First-principles data

| Crystal | Symmetry | Theory | Remark | Result | measured |
|---|---|---|---|---|---|
| AlW2 | Fmmm | EAM (force field) | doubtful: it relaxed to a cell whose proportions differ from the given one's by over 8% | G_VRH 65.69 GPa; isotropic Young's modulus in the Voigt–Reuss–Hill (VRH) scheme 171.8 GPa; maximum zone-centre phonon frequency ω_max of the modelled cell 262.7 cm⁻¹ | - |
| tausonite (SrTiO3) | - | PBE | - | electron effective mass m* 0.56 m0 | electron mass = 1.8 mₑ (roughly, a density-of-states mass, at light doping, below 9 K, from the electronic specific heat, on Nb-doped single crystals) |